Simulation summary

[a learned potential, harmonic, on a structure that the potential relaxed and DFT didn't] Tl5Tm2Bi3Te10 (space group Cmcm, No. 63), element: Tl: lowest optical phonon at Γ (negative if imaginary) by a learned potential = 24 cm⁻¹, highest phonon at Γ without the LO shift by a learned potential = 151 cm⁻¹, lowest phonon among the waves that double the cell (negative if imaginary) by a learned potential = 15 cm⁻¹, most imaginary phonon (negative, or 0 if there is none) by a learned potential = 0 cm⁻¹, top of the phonon spectrum by a learned potential = 151 cm⁻¹, mean phonon frequency by a learned potential = 73 cm⁻¹
[PET-OMat, harmonic (on a structure that the potential relaxed and DFT didn't)] K2MnOF4 (space group P4/mmm, No. 123): lowest optical phonon at Γ (negative if imaginary) by a learned potential = -79 cm⁻¹, highest phonon at Γ without the LO shift by a learned potential = 522 cm⁻¹, lowest phonon among the waves that double the cell (negative if imaginary) by a learned potential = -138 cm⁻¹, most imaginary phonon (negative, or 0 if there is none) by a learned potential = -138 cm⁻¹, top of the phonon spectrum by a learned potential = 692 cm⁻¹
[a learned potential, harmonic, on a structure that the potential relaxed and DFT didn't] Ni7O8 (space group Fm-3m, No. 225): lowest optical phonon at Γ (negative if imaginary) by a learned potential = 155 cm⁻¹, highest phonon at Γ without the LO shift by a learned potential = 583 cm⁻¹, lowest phonon among the waves that double the cell (negative if imaginary) by a learned potential = 118 cm⁻¹, most imaginary phonon (negative, or 0 if there is none) by a learned potential = 0 cm⁻¹, top of the phonon spectrum by a learned potential = 632 cm⁻¹, mean phonon frequency by a learned potential = 348 cm⁻¹
[a learned potential, harmonic, on a structure that the potential relaxed and DFT didn't] RbGeCl3 (space group Ama2, No. 40): lowest optical phonon at Γ (negative if imaginary) by a learned potential = 6 cm⁻¹, highest phonon at Γ without the LO shift by a learned potential = 336 cm⁻¹, lowest phonon among the waves that double the cell (negative if imaginary) by a learned potential = -14 cm⁻¹, most imaginary phonon (negative, or 0 if there is none) by a learned potential = -14 cm⁻¹, top of the phonon spectrum by a learned potential = 347 cm⁻¹
[a learned potential, harmonic, on a structure that the potential relaxed and DFT didn't] InAlSnCl6 (space group Pna2_1, No. 33): lowest optical phonon at Γ (negative if imaginary) by a learned potential = 17 cm⁻¹, highest phonon at Γ without the LO shift by a learned potential = 505 cm⁻¹, lowest phonon among the waves that double the cell (negative if imaginary) by a learned potential = 14 cm⁻¹, most imaginary phonon (negative, or 0 if there is none) by a learned potential = 0 cm⁻¹, top of the phonon spectrum by a learned potential = 510 cm⁻¹, mean phonon frequency by a learned potential = 157 cm⁻¹
[a learned potential, harmonic, on a structure that the potential relaxed and DFT didn't] LuBiF6 (space group P-6): lowest optical phonon at Γ (negative if imaginary) by a learned potential = 56 cm⁻¹, highest phonon at Γ without the LO shift by a learned potential = 474 cm⁻¹, lowest phonon among the waves that double the cell (negative if imaginary) by a learned potential = 34 cm⁻¹, most imaginary phonon (negative, or 0 if there is none) by a learned potential = 0 cm⁻¹, top of the phonon spectrum by a learned potential = 474 cm⁻¹, mean phonon frequency by a learned potential = 252 cm⁻¹
[a learned potential, harmonic, on a structure that the potential relaxed and DFT didn't] Tl2Cd3(CN2)4 (space group C2/m, No. 12): lowest optical phonon at Γ (negative if imaginary) by a learned potential = 27 cm⁻¹, highest phonon at Γ without the LO shift by a learned potential = 1993 cm⁻¹, lowest phonon among the waves that double the cell (negative if imaginary) by a learned potential = 10 cm⁻¹, most imaginary phonon (negative, or 0 if there is none) by a learned potential = 0 cm⁻¹, top of the phonon spectrum by a learned potential = 2185 cm⁻¹, mean phonon frequency by a learned potential = 482 cm⁻¹
[a learned potential, harmonic, on a structure that the potential relaxed and DFT didn't] Sr2CaAs2 (space group P2_1/m, No. 11): lowest optical phonon at Γ (negative if imaginary) by a learned potential = 65 cm⁻¹, highest phonon at Γ without the LO shift by a learned potential = 222 cm⁻¹, lowest phonon among the waves that double the cell (negative if imaginary) by a learned potential = -8 cm⁻¹, top of the phonon spectrum by a learned potential = 236 cm⁻¹
[PET-OMat, harmonic, on a structure that the potential relaxed and DFT didn't] Co2As2O7 (space group P-31m, No. 162): lowest optical phonon at Γ (negative if imaginary) by a learned potential = -72 cm⁻¹, highest phonon at Γ without the LO shift by a learned potential = 925 cm⁻¹, lowest phonon among the waves that double the cell (negative if imaginary) by a learned potential = -93 cm⁻¹, most imaginary phonon (negative, or 0 if there is none) by a learned potential = -93 cm⁻¹, top of the phonon spectrum by a learned potential = 998 cm⁻¹
[PET-MAD, harmonic (on a structure that the potential relaxed and DFT didn't)] Pb3O4 (space group C2/m): lowest optical phonon at Γ (negative if imaginary) by a learned potential = 57 cm⁻¹, highest phonon at Γ without the LO shift by a learned potential = 507 cm⁻¹, lowest phonon among the waves that double the cell (negative if imaginary) by a learned potential = 21 cm⁻¹, most imaginary phonon (negative, or 0 if there is none) by a learned potential = 0 cm⁻¹, top of the phonon spectrum by a learned potential = 518 cm⁻¹, mean phonon frequency by a learned potential = 236 cm⁻¹; vs observed: Pb3O4 (minium, P42/mbc): highest zone-centre phonon = 548 cm⁻¹ (powder, 295 K, micro-Raman)
[PET-MAD, harmonic (on a structure that the potential relaxed and DFT didn't)] ordered Zr3Hg0.5Cd0.5 (space group P4/mmm, No. 123): lowest optical phonon at Γ (negative if imaginary) by a learned potential = 73 cm⁻¹, highest phonon at Γ without the LO shift by a learned potential = 179 cm⁻¹, lowest phonon among the waves that double the cell (negative if imaginary) by a learned potential = 42 cm⁻¹, most imaginary phonon (negative, or 0 if there is none) by a learned potential = 0 cm⁻¹, top of the phonon spectrum by a learned potential = 180 cm⁻¹, mean phonon frequency by a learned potential = 114 cm⁻¹
[PET-MAD, harmonic, on a structure that the potential relaxed and DFT didn't] La3Au3Sb4 (space group I-43d, No. 220): lowest optical phonon at Γ (negative if imaginary) by a learned potential = 35 cm⁻¹, highest phonon at Γ without the LO shift by a learned potential = 141 cm⁻¹, lowest phonon among the waves that double the cell (negative if imaginary) by a learned potential = 33 cm⁻¹, most imaginary phonon (negative, or 0 if there is none) by a learned potential = 0 cm⁻¹, top of the phonon spectrum by a learned potential = 142 cm⁻¹, mean phonon frequency by a learned potential = 90 cm⁻¹
[PET-MAD, harmonic (on a structure that the potential relaxed and DFT didn't)] CsAgSiCl6 (space group P-1, No. 2): lowest optical phonon at Γ (negative if imaginary) by a learned potential = 13 cm⁻¹, highest phonon at Γ without the LO shift by a learned potential = 625 cm⁻¹, lowest phonon among the waves that double the cell (negative if imaginary) by a learned potential = 6 cm⁻¹, top of the phonon spectrum by a learned potential = 625 cm⁻¹
[PET-OMat, harmonic (on a structure that the potential relaxed and DFT didn't)] Rb2FeO(PO4) (space group Cc, No. 9): lowest optical phonon at Γ (negative if imaginary) by a learned potential = 28 cm⁻¹, highest phonon at Γ without the LO shift by a learned potential = 1101 cm⁻¹, lowest phonon among the waves that double the cell (negative if imaginary) by a learned potential = -33 cm⁻¹, most imaginary phonon (negative, or 0 if there is none) by a learned potential = -33 cm⁻¹, top of the phonon spectrum by a learned potential = 1128 cm⁻¹
[PET-OMat, harmonic (on a structure that the potential relaxed and DFT didn't)] MnPa2O6 (space group Immm, No. 71), element: Mn: lowest optical phonon at Γ (negative if imaginary) by a learned potential = 86 cm⁻¹, highest phonon at Γ without the LO shift by a learned potential = 633 cm⁻¹, lowest phonon among the waves that double the cell (negative if imaginary) by a learned potential = -86 cm⁻¹, most imaginary phonon (negative, or 0 if there is none) by a learned potential = -99 cm⁻¹, top of the phonon spectrum by a learned potential = 669 cm⁻¹
[a learned potential, harmonic, on a structure that the potential relaxed and DFT didn't] BeFeF4 (space group I4_1/amd, No. 141): lowest optical phonon at Γ (negative if imaginary) by a learned potential = 76 cm⁻¹, highest phonon at Γ without the LO shift by a learned potential = 881 cm⁻¹, lowest phonon among the waves that double the cell (negative if imaginary) by a learned potential = 82 cm⁻¹, most imaginary phonon (negative, or 0 if there is none) by a learned potential = 0 cm⁻¹, top of the phonon spectrum by a learned potential = 980 cm⁻¹, mean phonon frequency by a learned potential = 363 cm⁻¹